Simulation summary

HSE06 run on NaBTiO4 (space group I-4, #82) finished: atomic volume = 12.7 Å³ per atom
PBEsol run on SrRh2B2N (space group I4/mmm, #139), at 2.5 GPa finished: atomic volume = 12.2 Å³ per atom
HSE06 run on GaAl3SbAs3 (space group Pmm2, #25) finished: atomic volume = 24.4 Å³ per atom
PET-MAD-S 1.6+D3(BJ) (machine-learned potential) run on KCl2F (space group P4/mmm) finished: atomic volume = 23.9 Å³ per atom
optPBE-vdW run on CoAg2Cu (space group P4/mmm) finished: atomic volume = 14.9 Å³ per atom
PBEsol run on Cd2RuZn3 (space group R-3m, #166) finished: atomic volume = 15.7 Å³ per atom
PBEsol run on GaAlB2N4 (space group Pm, #6) finished: atomic volume = 8.2 Å³ per atom
PBEsol run on Ti2PtNiSi2 (space group Pmn21, #31) finished: atomic volume = 13.7 Å³ per atom
PBEsol run on Cs3Nb2BiO9 (space group P-3m1) finished: atomic volume = 14.4 Å³ per atom
LDA run on chalcopyrite CuAlTe2 finished: atomic volume = 26.0 Å³ per atom
GAM run on ReCu4In (space group F-43m) finished: atomic volume = 14.0 Å³ per atom
r2SCAN run on ZrCuSn (space group P63mc), +0.5% biaxial strain in the (0001) plane finished: atomic volume = 18.9 Å³ per atom
PET-OMat-S (machine-learned potential) run on Mg2CdSe2Te (space group Cmc21, #36), -2% uniaxial strain along [100] finished: atomic volume = 29.8 Å³ per atom
HSE06 run on V2TaC2 (space group C2/c, #15) finished: atomic volume = 10.9 Å³ per atom
r2SCAN run on NbFeSb (space group F-43m, #216) finished: atomic volume = 17.3 Å³ per atom
SevenNet-l3i5 (machine-learned potential) run on HfBi2 (space group P4/nmm, #129) finished: atomic volume = 28.3 Å³ per atom
HSE03 run on In6Al2O (space group Fm-3m) finished: atomic volume = 23.0 Å³ per atom
MACE-MPA-0 (machine-learned potential) run on TaPt (space group Pmma, #51) finished: atomic volume = 16.4 Å³ per atom
MACE-MPA-0 (machine-learned potential) run on herzenbergite (SnS), -3% biaxial strain in the (001) plane finished: atomic volume = 25.6 Å³ per atom [measured: unstrained SnS (Pnma): volume 24.31 Å³/atom (diffraction)]
r2SCAN run on Zn2GeSe4 (space group I-42m, #121) finished: atomic volume = 24.5 Å³ per atom
PBEsol run on PdCu2 (space group C2/m, #12), at 2 GPa finished: atomic volume = 12.4 Å³ per atom
PBEsol run on ordered Si0.5Ge0.1Sn0.4 (space group I-4m2, #119), at 4 GPa finished: atomic volume = 24.4 Å³ per atom
vdW-DF2 run on ordered Fe2As0.5P0.5 (space group Imma, #74) (remark: not the ground state) finished: atomic volume = 13.4 Å³ per atom
MACE-MPA-0 (machine-learned potential) run on InGa6P7 (space group R3m, #160), -2% biaxial strain in the (0001) plane finished: atomic volume = 21.1 Å³ per atom
PET-OMat-S (machine-learned potential) run on Co4Ga3Ge (space group P4/mmm, #123), +0.5% uniaxial strain along [110] finished: atomic volume = 12.1 Å³ per atom
PBEsol run on TaAu2Cu (space group P4mm) finished: atomic volume = 15.7 Å³ per atom
HSE06+D3(BJ) run on SO2 (space group Pmc21, #26) finished: atomic volume = 13.7 Å³ per atom [measured: SO2 (Aea2): volume 18.45 Å³/atom (143 K, diffraction)]
r2SCAN run on Pd3Al (space group I4/mmm, #139) finished: atomic volume = 14.6 Å³ per atom
HISS+SOC run on V3Mo (space group P4/mmm, #123) finished: atomic volume = 13.5 Å³ per atom
PET-OMAD-S (machine-learned potential) run on BaMg2Ag4 (space group I4/mmm, #139) finished: atomic volume = 21.6 Å³ per atom
PBEsol run on rock-salt AlAs (space group Fm-3m) finished: atomic volume = 18.1 Å³ per atom [measured: AlAs (F-43m): volume 22.67 Å³/atom (diffraction)]
r2SCAN+rVV10 run on HfPdAgGa (space group F-43m, #216) finished: atomic volume = 16.6 Å³ per atom